ZnGePAs in R3m, (11-20) surface, 3.9 Å film by PBEsol => computed smallest direct gap 1.283 eV
orthorhombic tridymite (SiO2) in C2221, (110) surface, 13.1 Å film by r2SCAN+D3(BJ) => computed smallest direct gap 2.604 eV [experiment: bulk SiO2 (P42/mnm): optical gap = 8.75 eV (single crystal, 290 K, optical absorption threshold)]
monoclinic GaIn5Se6 in Cm, freestanding sheet, 1 layer by PBE+D3(BJ) => computed smallest direct gap 1.679 eV
trigonal InCu2AlO4 in P-3m1 by HSEsol => computed smallest direct gap 3.101 eV
trigonal GeSi5(11-20) slab in P3m1, 5.9 Å film, hydrogen-capped by r2SCAN+rVV10 => computed smallest direct gap 1.698 eV
cubic SrF2(111) slab, 9.9 Å film by HSE06@PBE => computed smallest direct gap 8.449 eV
hexagonal BiNa3(0001) slab in P6_3/mmc, 19.3 Å film by MS2 (remark: doubtful: the gap is so narrow that the bands may be crossed or inverted) => computed smallest direct gap 0.118 eV [experiment: BiNa3 (monolayer (single triple layer), (001) oriented, P63/mmc): band gap = 0.44 eV (monolayer, film, 5 K, scanning tunnelling spectroscopy)]
rhombohedral Bi2SeTe2 in R3m, freestanding sheet, 2 layers by LDA => computed smallest direct gap 0.546 eV [experiment: bulk Bi2SeTe2 (R-3m): band gap = 0.3 eV]
InGaS2 in Pmn21 by LAK => computed smallest direct gap 2.582 eV
β-GaSe by PBE+D3 => computed smallest direct gap 0.919 eV [experiment: smallest direct gap = 1.97 eV (powder, diffuse reflectance)]
monoclinic Ga5InAs6 in Cm by HSE06+D3(BJ) (remark: doubtful: the result may owe much to the strain of another method's geometry) => computed smallest direct gap 0.738 eV
trigonal AlGa2P3 in P3m1 by HSE06@PBE => computed smallest direct gap 2.832 eV
α-GeS, freestanding sheet, 4 layers by HSE06@PBE => computed smallest direct gap 1.954 eV [experiment: bulk GeS (Pnma): smallest direct gap = 1.6 eV (single crystal, room-temperature absorption)]
triclinic PtPdTe4O10 in P-1, freestanding sheet, 1 layer by rVV10 (remark: doubtful: the gap is so narrow that the bands may be crossed or inverted) => computed smallest direct gap 0.136 eV
tetragonal PbSnSeTe(100) slab in P4/nmm, 4.4 Å film by HSE06 => computed smallest direct gap 1.749 eV
tetragonal SnZnSb2(110) slab in I-42d, 4.4 Å film by HSEsol => computed smallest direct gap 1.355 eV [experiment: bulk SnZnSb2 (chalcopyrite, I-42d): band gap = 0.4 eV (298 K)]